DFT results

Crystal, Symmetry, System, Method, Result, measured
Y2Ge2Te5, No. 164, -, rVV10, mean atomic volume 32.2 Å³ per atom, -
CaCeFe2O6, No. 155, at 2 GPa, PBEsol+U, "near-Fermi-level density of states (DOS, window half-width ≈ 0.2 eV) 0.236 states/eV per atom; spin polarisation in the vicinity of the Fermi level 100 %; maximum local spin moment 4.231 μB", -
ordered TlCl0.75Br0.25, No. 47, -, MACE-MPA-0 (machine-learned potential), E_f -1.05 eV atom⁻¹, -
Zr7As4O8, No. 2, -, r2SCAN meta-GGA, electron effective mass 1.12 mₑ, -
PbZnSSe, No. 156, -, GGA-PBE, electron effective mass 0.79 mₑ, -
CuPt-ordered Ga0.5Al0.5As, -, -, GGA-PBE, mean atomic volume 23.8 Å³ per atom, -
zinc selenide, -, -, GGA-PBE, Hill shear modulus 26.90 GPa; VRH Young's modulus 69.71 GPa; elastic stiffness constant C11 79.70 GPa; elastic stiffness constant C12 45.58 GPa; elastic stiffness constant C44 36.50 GPa, "shear modulus 29.1 GPa, Young's modulus 67 GPa (polycrystal, standard CVD), C11 81 GPa (cubic, 293 K), C12 50.7 GPa (cubic), C44 39.6 GPa (single crystal, 298 K)"
potassium iodide, No. 225, -0.5% uniaxial strain along [110], HSE06@PBE, calculated lowest direct band-gap energy E_dir 4.902 eV, "unstrained KI (B1 (NaCl-type), Fm-3m): band gap 6.2 eV"
Ag2CuAl2, No. 71, -, GGA-PBE, "near-Fermi-level density of states (DOS, window half-width ≈ 0.2 eV) 0.294 states/eV per atom", -
zincblende magnesium telluride, -, -, GGA-PBE, ρ_calc 3.662 g/cm^3; average nearest-neighbour interatomic distance 2.818 Å; a-axis length 6.507 Å; ⟨d⟩ from the Mg site to its 4 NNs 2.818 Å, "a = 6.42 Å (zincblende); MgTe (wurtzite, P63mc): density 3.85 g/cm³"
hexagonal-diamond Ge, P63/mmc, -0.5% uniaxial strain along [11-20], DFT-LDA, mean atomic volume 21.7 Å³ per atom, "unstrained Ge (Fd-3m): volume 22.64 Å³/atom (298 K, diffraction)"
L10 NiZn, -, -, GGA-PBE, min. optical phonon freq. at Γ (imag. as negative) 207.1 cm⁻¹, -
Cd2HgZnTe4, No. 156, P3m1 order with 30% unlike pairs, SevenNet-l3i5 (machine-learned potential), mean atomic volume 34.9 Å³ per atom, -
PbGe4, No. 119, +2.4% biaxial strain in the (001) plane, SevenNet-l3i5 (machine-learned potential), mean atomic volume 27.9 Å³ per atom, -
Ni3Cu3Sn2, No. 160, at 1.5 GPa, WC, "near-Fermi-level density of states (DOS, window half-width ≈ 0.2 eV) 0.457 states/eV per atom", -
Ta2WCN2, No. 38, +1.6% biaxial strain in the (100) plane, GGA-PBEsol, mean atomic volume 10.9 Å³ per atom, -
Ti2CS, P63/mmc, -, optB88-vdW, mean atomic volume 12.6 Å³ per atom, volume 12.49 Å³/atom (diffraction)
omeiite (OsAs2), No. 58, -, GGA-PBEsol, ρ_calc 11.20 g/cm^3; average nearest-neighbour interatomic distance 2.439 Å; a-axis length 5.421 Å; b lattice parameter 6.187 Å; unit-cell parameter c 3.007 Å; ⟨d⟩ from the As site to its 6 NNs 2.651 Å, "density 11.21 g/cm³ (omeiite), a = 5.406, b = 6.175, c = 2.994 Å (298 K, diffraction, on the paper's own axes)"
Cs3CuMnO4, Cmcm, -, PBE+U, maximum local spin moment 3.800 μB, -
PdNiGe2, No. 26, -1.5% biaxial strain in the (001) plane, WC, "near-Fermi-level density of states (DOS, window half-width ≈ 0.2 eV) 0.308 states/eV per atom", -
ordered Zr0.5Ti0.5C, No. 166, -, optB86b-vdW, calculated Eg 0.00 eV, -
Sr2HfTiO6, No. 25, -3% biaxial strain in the (100) plane, GGA-PBEsol, longest Hf–neighbour distance in the first coordination sphere 2.038 Å; εzz (z normal to the (100) plane) 1.617 %, -
Cd4ZnSe4Te, No. 160, -, GGA-PBE, min. optical phonon freq. at Γ (imag. as negative) 22.80 cm⁻¹, -
cotunnite-type calcium fluoride, -, at 2.5 GPa, PET-OMat-S (machine-learned potential), mean atomic volume 12.5 Å³ per atom, CaF2 (Fm-3m) at ambient pressure: volume 13.58 Å³/atom (diffraction)